Calculated properties

[r2SCAN] α-Sr3(PO4)2 (R-3m): cohesion energy = 5.84 eV/atom
[r2SCAN] zinc-blende InP (F-43m): isotropic shear modulus = 34.2 GPa, tensile modulus (isotropic) = 87.8 GPa, polycrystalline Poisson's ratio ν = 0.282, C11 = 97.0 GPa, C12 = 52.4 GPa, C13 = 52.4 GPa; vs measured: shear modulus 34.3 GPa (isotropic average of measured elastic constants), Young's modulus 92 GPa (zincblende, single crystal, 300 K, any direction within (111) plane, derived from measured elastic constants, ultrasound velocity), Poisson's ratio 0.36, C11 102.2 GPa (single crystal, 298 K), C12 57.6 GPa (single crystal, 298 K)
[r2SCAN+D3] CaC2-type LuC2 (I4/mmm): cell volume per atom = 13 Å³/atom
[HSE06] Eu2ZnGe2OS6 (P-421m), on the r2SCAN structure: calculated band-gap energy = 1.9 eV; vs measured: band gap 2.35 eV (powder, diffuse reflectance)
[HSEsol] wakefieldite (YVO4): E_form = -3.2 eV/atom
[RPBE] CeWO4Cl (Pc): Ce spin magnetic moment ms = 0.93 μ_B
[vdW-DF2] cerium silicide (CeSi) (Pnma): E_form = -0.5 eV/atom
[HSEsol] lithium gadolinium fluoride (LiGdF4) (I41/a): high-frequency relative permittivity = 2.26
[RPA] β-GaS, at the r2SCAN+rVV10 geometry: cohesion energy = 3.54 eV/atom
[LAK] CaCl2-type CaBr2 (Pnnm): E_form = -2.3 eV/atom; vs measured: formation enthalpy -682.8 kJ/mol
[BLYP] cubic Laves phase PrPt2: E_form = -1.1 eV/atom
[HSE06] rhombohedral Bi2Te3 (R-3m): E_form = -0.3 eV/atom; vs measured: formation enthalpy -79.1 kJ/mol (at 298 K, by electromotive force measurements)
[r2SCAN] copper cadmium titanium oxide (Cu3CdTi4O12) (Im-3) (remark: in its own antiferromagnetic order): net magnetization = 0.0 μB per atom
[HSEsol] barium zinc tungsten oxide (Ba2ZnWO6) (Fm-3m): cell volume per atom = 13 Å³/atom; vs measured: volume 13.37 Å³/atom (diffraction)
[SCAN] SbSBr (Pnma): length of lattice vector a = 8.431 Å, b = 3.961 Å, cell parameter along the c axis = 10.008 Å; vs measured: a = 8.2, b = 3.95, c = 9.7 Å (diffraction, on the paper's own axes)
[r2SCAN+rVV10] trirutile CoSb2O6: Co spin magnetic moment ms = 2.56 μ_B; vs measured: ordered moment 3.3 μB (for Co, give or take 0.2, extrapolated to 0 K, by neutron diffraction)